DFT results

| Formula | Space group | Theory | Remark | Calculated VBM–CBM gap [eV] | observed |
|---|---|---|---|---|---|
| K2TcO2F4 | C2/m | DFT (r2SCAN) | - | 2.01 | - |
| KBaAsS₄ | P2₁/m | hybrid DFT (HSE06) | - | 2.92 | - |
| NaH₃Se₂O₆ | P2₁/c | DFT (r2SCAN) | - | 4.72 | optical gap = 4.9 eV (single crystal, 298 K, approximate value, optical absorption edge) |
| CaV₂O₆·4H₂O | P1̄ | hybrid DFT (HSE06) | - | 4.58 | - |
| BaLa₃Cr₃TiO₁₂ | Pmmm | hybrid DFT (HSE06) | - | 3.36 | - |
| LiCaTlPb | F-43m | hybrid DFT (HSE06) | - | 0.00 | - |
| NaGd₂WO₆ | C2/m | hybrid DFT (HSE06) | - | 1.92 | - |
| YScOSe2 | P4/nmm | hybrid DFT (HSE06) | - | 0.51 | - |
| Ce₂OSe₂ | Ibam | hybrid DFT (HSE06) | - | 1.00 | - |
| Sc₃Re₂Si₄ | C2/c | DFT (r2SCAN) | - | 0.00 | - |
| Tl₂Po₃ | C2/c | r²SCAN+rVV10 | - | 0.23 | - |
| NaLiCaBr₄ | Imma | hybrid DFT (HSE06) | - | 5.78 | - |
| Na₂BaSiS₄ | I4̄2m | r²SCAN+rVV10 | - | 3.30 | - |
| RbGdTeSe | R3m | r²SCAN+rVV10 | - | 1.73 | - |
| SnClF | Pnma | hybrid DFT (HSE06) | - | 4.24 | - |
| CaZn₄Al₂ | I4/mmm | DFT (r2SCAN) | - | 0.00 | - |
| Nd₆CdSi₂S₁₄ | P3 | hybrid DFT (HSE06) | 4f levels left out | 2.70 | - |
| Cu₂V₃Sb(PO₄)₆ | P1 | hybrid DFT (HSE06) | - | 0.27 | - |
| BaCa₂ZnS₄ | Cmcm | hybrid DFT (HSE06) | - | 3.04 | - |
| Sn₃TeS₈ | R3̄m | r²SCAN+rVV10 | - | 0.53 | - |
| CaMgGa₄ | Immm | DFT (r2SCAN) | - | 0.00 | - |
| GdCu(SeO₃)₂Cl | P1̄ | DFT (r2SCAN) | - | 1.61 | - |
| C₉H₂₀Cl₄N₄O₂Si | P2₁ | hybrid DFT (HSE06) | - | 5.09 | - |
| CsNa₂TaO₄ | I4̄2m | hybrid DFT (HSE06) | - | 5.31 | - |
| Sr2CeHfAs4 | P2/m | hybrid DFT (HSE06) | - | 0.39 | - |
| K2Pd3S4 | Fddd | hybrid DFT (HSE06) | - | 2.20 | - |
| RbK2AlP2 | Ibam | hybrid DFT (HSE06) | - | 1.39 | - |
| Cs2KAmBr6 | Fm-3m | hybrid DFT (HSE06) | - | 2.66 | - |
| V₂O₃F | C2 | hybrid DFT (HSE06) | - | 2.06 | - |
| CaRuO3 | R-3c | hybrid DFT (HSE06) | - | 0.00 | CaRuO3 (Pnma): band gap = 0 eV (a metal, no gap) |
| Ge₃S₂Cl₂ | C2/m | r²SCAN+rVV10 | - | 1.06 | - |
| ErPN₂ | P2₁/m | hybrid DFT (HSE06) | 4f levels left out | 0.82 | - |